Simulation summary

NaZn₂Ge₂ (I4/mmm), +2% uniaxial strain along [001]
functional: DFT (LDA)
N(E) within ~0.2 eV of EF: 0.181 states/eV per atom
energy difference ΔE with respect to the unstrained lattice: 2.566 meV per atom
σ (uniaxial, tension positive): 2.485 GPa

Mo3WS5Se3 (P3m1)
functional: GFN1-xTB (tight binding)
remark: doubtful: it relaxed to a cell whose proportions differ from the given one's by over 8%
volume per atom: 18.2 Å3/atom

ZrWSe4 (Pc)
functional: DFT (r2SCAN)
lattice constant a: 6.410 Å
lattice parameter b: 6.381 Å
length of lattice vector c: 6.711 Å
density ρ: 7.273 g/cc
avg. NN distance rNN: 2.562 Å
cell angle beta (conventional cell): 100.6 °

WS2, sheet, +2% uniaxial strain in its plane, at right angles to a shortest lattice vector
functional: DFT (PBE)
ionization potential (IP): 5.67 eV

FeCoNi₂B₂ (Fmm2), +1.2% uniaxial strain along [010]
functional: DFT (PBEsol)
magnetic moment: 0.46 μ_B/atom

ZrNb₄N₅ (I4/mmm)
functional: PET-OMat-S (machine-learned potential)
E_f: -1.14 eV per atom

In₃AlP₄ (P4̄m2)
functional: DFT (PBEsol)
calculated energy band gap: 1.09 eV
observed: In3AlP4 (alloy, P63mc): band gap 2.05 eV (nanostructure, 300 K, cathodoluminescence)

Zn₃InPAs₂ (P6̄m2)
functional: PET-OMat-S (machine-learned potential)
min. optical phonon freq. at Γ (imag. as negative): -27.61 1/cm

AlTaO₄ (I4̄m2), -3% biaxial strain in the (001) plane, other dimensions held
functional: DFT (PBE)
energy difference ΔE with respect to the unstrained lattice: 35.64 meV per atom
avg. in-plane stress (+ = tension): -16.90 GPa

TiNiAl₂ (I4/mmm)
functional: MACE-MPA-0 (machine-learned potential)
remark: without LO-TO splitting
maximum zone-center phonon frequency (no LO-TO splitting): 333 1/cm

K₂SrNiN₆O₁₂ (Fm3̄)
functional: DFT (PBEsol)
maximum local spin moment: 1.375 μ_B

VWO₅ (I4mm), at 12 GPa
functional: MACE-MPA-0 (machine-learned potential)
volume per atom: 15.7 Å3/atom

Ti₄CN (I4̄m2), +1% biaxial strain in the (001) plane
functional: GFN1-xTB (tight binding)
energy difference ΔE with respect to the unstrained lattice: 2.307 meV per atom
avg. in-plane stress (+ = tension): 2.707 GPa

MgZn₂O₃ (P3m1)
functional: RPBE
conduction-band effective mass: 0.22 mₑ

HfSe₂, nanosheet, on the lattice of HfS2
functional: DFT (PBE)
remark: doubtful: the gap is so narrow that the bands may be inverted
conduction-band effective mass: 0.27 mₑ

Sc₃In₂N₅ (C2/m)
functional: PET-OMAD-S (machine-learned potential)
VRH shear modulus G: 115.5 GPa
Hill-averaged Young's modulus: 287.1 GPa